DFT results

Calculations on cubic antiperovskite Ca3GeO (#221) with HSE06 yield a volume of 21.1 A^3/atom. Experimentally, it has a volume of 21.14 Å³/atom (diffraction).
With HSE12s, we obtain for CaYSeS (#160) a volume of 23.1 A^3/atom.
Calculations on PbSi7C2Ge6 (Imm2) (-0.8% uniaxial strain along [001]) with HSE06 yield a volume of 18.7 A^3/atom.
Calculations on Y2Ir2In (#71) (under biaxial strain of -1.5% in the (100) plane) with r2SCAN yield a volume of 21.2 A^3/atom.